Calculations on hcp Mg (space group P63/mmc) (+3% biaxial strain in the (10-10) plane, other dimensions held) with DFT-PBEsol (remark: without LO-TO splitting) yield a highest-frequency Γ mode without LO–TO splitting of 230 1/cm. Experimentally, unstrained Mg (hcp, P63/mmc) has a highest zone-centre phonon of 7.23 THz, or 241 cm⁻¹ (290 K, Γ3+ mode, from force-constant fit to measured phonon data). Calculations on BeZnSeTe (space group Pmm2) (under biaxial strain of +2.4% in the (100) plane) with GW (G0W0@PBE) yield a calculated minimum direct band gap of 2.090 eV. With PET-OMat-S (machine-learned potential), we obtain for ScZrRu3Ni3 (space group P-4m2) (uniaxial ε_[110] = +1.6%, ε_⊥ = 0) a strain energy of 3.080 meV atom⁻¹ and a σ (uniaxial, tension positive) of 4.239 GPa. Calculations on IrSnO4 (space group Cmmm) (ε_biax = +3% in the (100) plane, all other strains zero) with DFT-PBE yield a total magnetic moment per atom of 0.1 μ_B/atom. With vdW-DF-C09, we obtain for NiSi2 (space group Fm-3m) (-1.5% biaxial strain in the (111) plane) a DOS at the Fermi level of 0.294 states/eV per atom, a mean magnitude of the group velocity on the Fermi surface of 6.447 10⁵ m/s, a strain energy of 4.782 meV atom⁻¹ and a ⟨σ_∥⟩ (tension positive) of -4.114 GPa. With DFT-PBEsol, we obtain for YP (space group Fm-3m) a volume per atom of 22 Å³/atom. In the lab, it shows a volume of 22.69 Å³/atom (diffraction). With DFT (LDA), we obtain for Y2TaNbO8 (space group C2) (under biaxial strain of -1.5% in the (100) plane) (remark: doubtful) an orientationally averaged effective hole mass (harmonic average) of 1.971 m_e. Calculations on Cd3S2Se (space group Cm) (ε_biax = -2.25% in the (100) plane, all other strains zero) with DFT (LDA) yield a calculated energy gap of 0.7 eV. With PBE+D3(BJ), we obtain for a sheet of Ge a mean density of states in a window of roughly ±0.2 eV centred on E_F of 0.186 states/eV per atom. Calculations on ordered CdSe0.5Te0.5 (space group P3m1) (under biaxial strain of +2.25% in the (0001) plane) with DFT-PBE yield a volume per atom of 34 Å³/atom. With PBE0@PBE, we obtain for Zn3SeTe2 (space group I-4m2) (+2.4% [001] uniaxial strain) a calculated minimum direct band gap of 2.601 eV. Calculations on Li2MnMo3O8 (space group P6_3mc) with MACE-MPA-0 (machine-learned potential) (remark: doubtful: it relaxed to a cell whose proportions differ from the given one's by over 8%; without LO-TO splitting) yield a highest-frequency Γ mode without LO–TO splitting of 658 1/cm.